V2In2N (R-3m) by PET-MAD-S 1.6 (machine-learned potential) (remark: without LO-TO splitting) => ω_max(Γ) 545 cm-1
NiYGe2 (#166) by PBEsol (remark: without LO-TO splitting) => ω_max(Γ) 249 cm-1
Ag5Sc (#216) by SevenNet-0 (machine-learned potential) (remark: without LO-TO splitting) => ω_max(Γ) 287 cm-1
La4AlGa3 (Cm) by r2SCAN (remark: without LO-TO splitting) => ω_max(Γ) 271 cm-1
BiAsS (#12), 1 GPa by HSE06+D3(BJ) (remark: without LO-TO splitting) => ω_max(Γ) 228 cm-1
Zr2Cu4Se3S3 (#8), (001) biaxial strain, ε = -3% by r2SCAN (remark: without LO-TO splitting) => ω_max(Γ) 361 cm-1
CdHgZn2Se4 (Cm), -1% uniaxial strain along [100] by HSE06 (remark: without LO-TO splitting) => ω_max(Γ) 205 cm-1
ZrF4 (#70), in the unit cell of PtF4 by r2SCAN (remark: without LO-TO splitting) => ω_max(Γ) 551 cm-1
RhCdTlI6 (#149) by HSE06 (remark: without LO-TO splitting) => ω_max(Γ) 206 cm-1
Zr2SnBaO6 (#44) by PBEsol (remark: without LO-TO splitting) => ω_max(Γ) 782 cm-1
Pt4Ti3 (#139), in the unit cell of Ti3Cu4 by PET-OMat-S (machine-learned potential) (remark: without LO-TO splitting) => ω_max(Γ) 313 cm-1
RbK2NaI4 (P2/m) by r2SCAN (remark: without LO-TO splitting) => ω_max(Γ) 131 cm-1
open-framework Si (Si24) (Cmcm), +1.6% uniaxial strain along [010], other dimensions held by PBEsol (remark: without LO-TO splitting) => ω_max(Γ) 512 cm-1 [experimental value: unstrained Si (Fd-3m): highest zone-centre phonon 520 cm⁻¹ (Raman scattering)]
SiGe (P3m1), at 4.5 GPa by GFN1-xTB (tight binding) (remark: without LO-TO splitting) => ω_max(Γ) 366 cm-1 [experimental value: Si0.5Ge0.5 (diamond-type random alloy, Fd-3m): highest zone-centre phonon 490 cm⁻¹ (film, 300 K, Raman scattering)]
MgSrBaB2S6 (#8), (100) biaxial strain, ε = -2% by r2SCAN (remark: without LO-TO splitting) => ω_max(Γ) 872 cm-1
Al5P3AsSb (R3m) by SevenNet-0 (machine-learned potential) (remark: without LO-TO splitting) => ω_max(Γ) 420 cm-1